First-principles data

cuprous oxide (Cu₂O) (#74) | PET-MAD-S 1.6 (machine-learned potential) (remark: doubtful: it relaxed to a cell whose proportions differ from the given one's by over 8%) | V/N: 13.2 Å³ per atom [experiment: Cu2O (Pn-3m): volume 12.96 Å³/atom (diffraction)]
CrRb₃Se₄ (#217) | DFT (PBEsol) | V/N: 33.2 Å³ per atom
Mg₂Sn₂PbTe₅ (#107), uniaxial strain ∥ [110]: +2% | hybrid DFT (HSE06) | V/N: 30.9 Å³ per atom
Al₂RuTi (#216) | MACE-MPA-0 (machine-learned potential) | V/N: 14.8 Å³ per atom
As₂S₂Se (#160), +0.5% (0001) biaxial strain | HSE06+D3 | V/N: 21.2 Å³ per atom
AgHg₈ (#139) | DFT (r2SCAN) | V/N: 24.5 Å³ per atom
Tl₂CaAs₂ (#194) | DFT-LDA | V/N: 26.8 Å³ per atom
InNi4 (Immm), spins alternating (010) planes | DFT (r2SCAN) | V/N: 12.3 Å³ per atom
Hf₂OCl₅ (#139), -2% (001) biaxial strain | DFT (r2SCAN) | V/N: 26.4 Å³ per atom
VCoGe2 (P4/nmm), -0.5% biaxial strain in the (001) plane | DFT (r2SCAN) | V/N: 13.4 Å³ per atom
Ni₄Y₃Si₄ (#71) | DFT (r2SCAN) | V/N: 15.9 Å³ per atom
Ni₂Au₃Ca (#191) | vdW-DF-cx | V/N: 17.9 Å³ per atom
GaHg₂PtGd₄ (#47) | hybrid DFT (HSE06) | V/N: 24.7 Å³ per atom
Pt3S4 (R-3m), at 1 GPa | PET-OMat-S (machine-learned potential) | V/N: 18.4 Å³ per atom
copper niobium selenide (Cu₃NbSe₄) (#121) | PET-OMat-S (machine-learned potential) | V/N: 22.3 Å³ per atom
Au₂Pd₆V (#12) | HSE12s (remark: doubtful) | V/N: 15.7 Å³ per atom
HgBe₂SSe₂ (#36) | hybrid DFT (HSE06) | V/N: 19.3 Å³ per atom
ordered Sc₄Al₀.₅In₀.₅BiN₂ (#44) | DFT (r2SCAN) | V/N: 17.2 Å³ per atom
In₃Sr₇O₂ (#65), uniaxial strain ∥ [100]: +2% | MACE-MPA-0 (machine-learned potential) | V/N: 29.2 Å³ per atom
Cu₂SiSe₃ (#9) | DFT (r2SCAN) | V/N: 20.7 Å³ per atom
BiInAu₂ (#123), uniaxial strain ∥ [100]: -1.5% | HSEsol (remark: doubtful: the k-mesh, or the interpolation on it, may be too coarse) | V/N: 23.8 Å³ per atom
IrLiSi₂O₆ (#146) | CHGNet 0.3.0 (machine-learned potential) | V/N: 8.7 Å³ per atom
Bi3S3O2 (I4/mmm), at 2 GPa | rev-vdW-DF2 | V/N: 20.3 Å³ per atom [experiment: Bi3S3O2 (I4/mmm) at ambient pressure: volume 20.31 Å³/atom (diffraction)]
Mn5Fe2Ni7 (P4/mmm), +2.4% biaxial strain in the (001) plane | MEAM (force field) | V/N: 11.8 Å³ per atom
KScBi2O6 (R3), R3 order with 100% unlike pairs | hybrid DFT (HSE06) | V/N: 15.0 Å³ per atom
Rh₄CoSrP₂ (#71) | DFT (r2SCAN) | V/N: 15.1 Å³ per atom
cubic mercury telluride (#216) | PET-MAD-S 1.6 (machine-learned potential) | V/N: 35.6 Å³ per atom [experiment: volume 33.70 Å³/atom (diffraction)]
Li2CuPS4 (Pc) | DFT (PBEsol) | V/N: 18.6 Å³ per atom
RuZrSi (#189) | PET-OMAD-S (machine-learned potential) | V/N: 15.6 Å³ per atom [experiment: volume 15.78 Å³/atom (diffraction)]
silicon-III, uniaxial strain ∥ [110]: +1.5% | spline MEAM (force field) | V/N: 17.2 Å³ per atom [experiment: unstrained Si (Ia-3): volume 18.26 Å³/atom (diffraction)]
Ga₅NiLu (#123), +1.5% (001) biaxial strain | DFT (r2SCAN) | V/N: 16.9 Å³ per atom
MgTa2S4 (Imm2), at 16 GPa | DFT (PBEsol) | V/N: 15.9 Å³ per atom